Ba₃Ta₂O₇ (space group I4/mmm) / r²SCAN / net magnetization 0.00 μ_B/atom
NaBa7Fe2Ti3Nb3O24 (space group R3m) / r2SCAN+U / density ρ 6.02 g/cm³ / energy relative to competing phases 12 meV per atom
CsGaOCl2 (space group Pbcm), temperature: 300 / HSE06 / maximum directional lattice thermal conductivity κ_lat at T = 300 K (BTE with HSE06 force constants) 1.19 W/m·K / κ_L,avg (300 K, isotopically pure, BTE, HSE06) 0.60 W/m·K / four-phonon scattering rate normalized to the total rate for heat-carrying phonons at 300 K (BTE at the HSE06 level) 24.9 % / κ-weighted median phonon MFP (HSE06, BTE, 300 K) 2.0 nm / phonon thermal conductivity along a at 300 K from the BTE with HSE06 force constants 0.31 W/m·K / HSE06-BTE κ_l ∥ b at 300 K 0.29 W/m·K
La₂Te₅ (space group Cmcm) / r2SCAN+rVV10 / theoretical VBM–CBM gap 0.00 eV
chalcopyrite CdGeAs₂ (space group I4̄2d) / HSE06 / theoretical VBM–CBM gap 0.52 eV [expt.: band gap = 0.53 eV (chalcopyrite, 298 K)]
ordered In₁.₇₅Al₀.₂₅O₃ (space group P2₁/c), nonmagnetic calculation / r²SCAN / density ρ 6.74 g/cm³ / cohesion energy 4.70 eV per atom
Ba3MgNb2O9 (space group P-3m1), gap: HSE06, wavelength: 193, period: 100, width: 30, height: 150 / an index that was given by hand (remark: with an index that was given by hand) / polarization extinction ratio (PER) of the wire grid at 193 nm 59.5 dB / WGP transmittance at 193 nm 28 % / refractive index n of the film at 193 nm 2.21 / film extinction coefficient at 193 nm 1.18
TiPtSi (space group F4̄3m) / r2SCANh / theoretical smallest direct gap 2.65 eV / density ρ 8.98 g/cm³ / energy relative to competing phases -137 meV per atom
SrB₂O₄ (space group Pccn), (010) slab / r²SCAN / ionization potential (IP) 6.24 eV
ZnIn₆As₄Se₄ (space group F4̄3m), (100) slab / r2SCAN+rVV10 (remark: may be polar) / specific surface energy 0.82 J/m²
MnZnAl₃Sb₃Te₂ (space group R3m) / r2SCAN+rVV10 / largest atomic magnetic moment 4.30 μB / magnetization 0.00 T / E(lowest non-FM order) − E(FM) -60 meV per magnetic atom
Co4Sn3Ge3Te6 (space group R-3), temperature: 300 / r²SCAN / lattice contribution to the c-axis thermal conductivity at 300 K from Boltzmann transport theory at the r2SCAN level 3.72 W/m·K
Bi8TiF6 (space group C2/m), (110) surface / r²SCAN / specific surface energy 0.13 J/m²
Tl₃VO₄ (space group I4̄3m), (110) slab / r²SCAN (remark: perhaps lowered by a distortion) / specific surface energy 0.49 J/m²
SnSe (space group R3m) / r2SCAN+rVV10 / cell volume per atom 27.0 Å3/atom [expt.: SnSe (Fm-3m): volume = 27.27 Å³/atom (diffraction)]
Sc₄Rh₃Ir (space group P4/mmm), (101) slab / r²SCAN / specific surface energy 2.03 J/m²